* In5Sr3 [Cmcm, #63]: DFT-r2SCAN (remark: metallic, and in good metals electrons carry most of the heat) electronic thermal conductivity κ_e at 300 K estimated using the Wiedemann-Franz law 17 W/m·K, B/G 1.47, longitudinal sound velocity v_L 3.57 km s⁻¹, transverse sound velocity 2.13 km s⁻¹, Debye-averaged speed of sound 2.36 km s⁻¹, Debye temperature 223 K, minimum lattice thermal conductivity 0.44 W/m·K
* As2NiPdSr [I4/mmm, #139]: DFT-r2SCAN ρλ along the worst axis 58.2 ×10⁻¹⁶ Ω m²
* Ge3Lu5O [I4/mcm, #140]: DFT-r2SCAN average net Bader charge per Lu atom 1.56 e, average net Bader charge per Ge atom -2.11 e, average net Bader charge per O atom -1.47 e
* Au2GaInSr [I-4m2, #119]: DFT-r2SCAN Fermi-level DOS projected onto Sr 4d orbitals (per eV per Sr atom) 0.51, Fermi-level DOS projected onto Au 5d orbitals (per eV per Au atom) 0.12, Fermi-level DOS projected onto In 5s orbitals (per eV per In atom) 0.061, Fermi-level DOS projected onto In 5p orbitals (per eV per In atom) 0.55, Fermi-level DOS projected onto Ga 4s orbitals (per eV per Ga atom) 0.056, Fermi-level DOS projected onto Ga 4p orbitals (per eV per Ga atom) 0.62
* CaAuIn [P63/mmc]: DFT-r2SCAN atomic volume 23.7 Å³/atom; vs observed: CaAuIn (Pnma): volume = 23.72 Å³/atom (diffraction)
* Cu6Sn5Y3 [Immm, #71]: DFT-r2SCAN Fermi-level DOS projected onto Y 4d orbitals (per eV per Y atom) 0.51, Fermi-level DOS projected onto Cu 3d orbitals (per eV per Cu atom) 0.073, Fermi-level DOS projected onto Sn 5s orbitals (per eV per Sn atom) 0.025, Fermi-level DOS projected onto Sn 5p orbitals (per eV per Sn atom) 0.22
* CaGa2GeO6 [C2/c, #15]: DFT-r2SCAN shortest Ge–O distance 1.74 Å, shortest Ga–O distance 1.86 Å, shortest Ca–O distance 2.36 Å
* Y3Mg3IrCuZn [P-6]: DFT-r2SCAN electric field gradient V_zz at Cu 0.90 ×10²¹ V/m², Cu-site field-gradient asymmetry parameter 0.00, magnitude of the Cu quadrupole coupling constant 4.78 MHz, position of the highest-frequency peak in the copper NQR spectrum 2.39 MHz, electric field gradient V_zz at Zn 2.53 ×10²¹ V/m², Zn-site field-gradient asymmetry parameter 0.00
* C16H15N3O [P-1]: r2SCAN+rVV10 average electron effective mass 8.10 m_0
* Ag5Al4Ca2 [Fmmm, #69]: DFT-r2SCAN reflectivity (450 nm) 53 %, reflectivity (550 nm) 61 %, reflectivity (633 nm) 64 %, reflectivity (650 nm) 66 %
* YV6Sn2Ge4 [P6/mmm]: DFT-r2SCAN electron occupation of the 5p subshell per tin atom 2.7, Sn 5p-band center vs. E_F (occupied states) -3.50 eV, electron occupation of the 4s subshell per germanium atom 1.4, Ge 4s-band center vs. E_F (occupied states) -8.87 eV, electron occupation of the 4p subshell per germanium atom 3.0, Ge 4p-band center vs. E_F (occupied states) -3.00 eV
* SiTa2Ti [Cmcm, #63]: DFT-r2SCAN Fermi-level DOS projected onto Ti 3d orbitals (per eV per Ti atom) 0.74, Fermi-level DOS projected onto Ta 5d orbitals (per eV per Ta atom) 0.65, Fermi-level DOS projected onto Si 3p orbitals (per eV per Si atom) 0.081
* Bi3Se6Y [P2_1/m, #11]: r2SCAN+rVV10 shifted to the HSE06 gap computed excess of the optical onset over the energy gap 0.24 eV, optical absorption edge at 10 μm⁻¹ (direct transitions only) 2.24 eV, α_dir(589 nm) 4.7 per μm, theoretical maximum power conversion efficiency of a 0.5 μm thick solar cell from direct absorption 24.1 %
* In2Te3U [C2/m, #12]: r2SCAN+rVV10 g(E_F) 0.43 per eV per atom
* Ca3In [P6_3/mmc, #194]: DFT-r2SCAN volume-normalized absorption cross section of a small nanosphere in water (400–700 nm) 34 μm²/μm³, volume-normalized absorption cross section of a small nanosphere in water (700–1350 nm) 4.2 μm²/μm³
* Au2HfTe3 [P2_1/m, #11]: r2SCAN+rVV10 electron occupation of the 5d subshell per gold atom 9.6, Au 5d-band center vs. E_F (occupied states) -5.42 eV, electron occupation of the 5d subshell per hafnium atom 3.0, Hf 5d-band center vs. E_F (occupied states) -3.66 eV, electron occupation of the 5s subshell per tellurium atom 1.8, Te 5s-band center vs. E_F (occupied states) -11.99 eV